Simulation summary

HSE06 predicts that C40 chromium disilicide has a calculated band gap of 1.23 eV. In experiments on CrSi2 (P6222), the band gap is 0.35 eV (C40, single crystal). r²SCAN predicts that TaNbO5 (space group P-1) has a calculated band gap of 3.29 eV. PBE gives tungsten carbide (WC) (space group P6$_{3}$/mmc, #194) a calculated band gap of 0.00 eV. As measured, WC (P-6m2) has a band gap of 0 eV (a metal, no gap). HSE06+D3(BJ) predicts that In$_{2}$GaAs$_{2}$Sb (space group Imm2, #44) has a calculated band gap of 0.50 eV. HSE06@PBE predicts that a film, in (110) orientation, of zinc selenide (ZnSe) (approximately 10 Å thick, with S on the outermost Se sites) has a calculated band gap of 2.83 eV. r²SCAN predicts that a (001) slab of orthorhombic manganese phosphide (space group Pnma, #62) (11.7 Å thick layer) has a calculated band gap of 0.00 eV. Experiment gives bulk MnP (Pnma) a band gap of 0 eV (a metal, no gap). GLLB-SC predicts that gallium arsenide (GaAs) has a calculated band gap of 0.48 eV. As measured, GaAs (F-43m) has a band gap of 1.42 eV (zincblende, 300 K, spectroscopic ellipsometry). PBEsol gives a (100) slab of ThCo$_{2}$Si$_{2}$ (space group I4/mmm, #139) (4.0 Å thick layer) a calculated band gap of 0.00 eV. r²SCAN predicts that SnSb2Se2Te2 (space group Cm) (remark: doubtful: the gap is so narrow that the bands may be crossed or inverted) has a calculated band gap of 0.03 eV. PBEsol predicts that In$_{2}$As$_{3}$Sc$_{3}$N$_{8}$ (space group Pm, #6) has a calculated band gap of 0.49 eV. HSE06 gives an ultrathin sheet of bismuth sulfide (Bi$_{2}$S$_{3}$) a calculated band gap of 1.73 eV. PBE gives the (10-10) surface of wurtzite CuCl (space group P63mc) (6.6 Å film) (remark: doubtful: the cells may differ in a second way, such as a distortion that only some of them made, so their differences needn't come from the stated change) a calculated band gap of 1.16 eV. In the lab, bulk CuCl (F-43m) shows a band gap of 3.5 eV (direct). HSE06 predicts that a (100) slab of Sr$_{2}$HfSnO$_{6}$ (space group I4/m, #87) (11.3 Å thick layer) has a calculated band gap of 4.44 eV. PBE predicts that HfRhGe (space group P-62m) has a calculated band gap of 0.00 eV. HSE06@PBE gives α-BeCl2 (space group Ibam) a calculated band gap of 7.86 eV. PBE+D3 predicts that a (11-20) slab of LiGaAsI (space group R3m, #160) (8.3 Å thick layer) has a calculated band gap of 1.37 eV. HSE06+D3(BJ) gives In3P2As (space group P3m1) a calculated band gap of 0.74 eV. HSE03 predicts that a (11-20) slab of α-magnesium bismuthide (7.0 Å thick layer) (remark: doubtful: the step to a band edge, which was taken from another method's bands, may not hold here) has a calculated band gap of 0.00 eV. Experimentally, Mg3Bi2 (amorphous) has an optical gap of 0.15 eV (film, possibly lowered by composition fluctuations, optical measurements). PBE predicts that an ultrathin sheet of WSTe (space group P-3m1, #164) (2-layer stack) has a calculated band gap of 0.45 eV. HSE06@PBE gives a (11-20) slab of PbSnSSe (space group R3m, #160) (6.3 Å thick layer) a calculated band gap of 0.63 eV. PBE gives AgBiOTe (space group P4/nmm) (remark: doubtful: the gap is so narrow that the bands may be crossed or inverted) a calculated band gap of 0.13 eV. optB86b-vdW predicts that a film, in (110) orientation, of MnCoAl$_{2}$ (~8 Å thick) has a calculated band gap of 0.00 eV. PBE0 predicts that ordered PbHf$_{0.5}$Ti$_{0.5}$O$_{3}$ (space group P4/mmm, #123) has a calculated band gap of 4.29 eV. HSE06 predicts that ordered Hf$_{0.5}$Ti$_{0.5}$Se$_{2}$ (space group P2$_{1}$/m, #11) has a calculated band gap of 1.11 eV.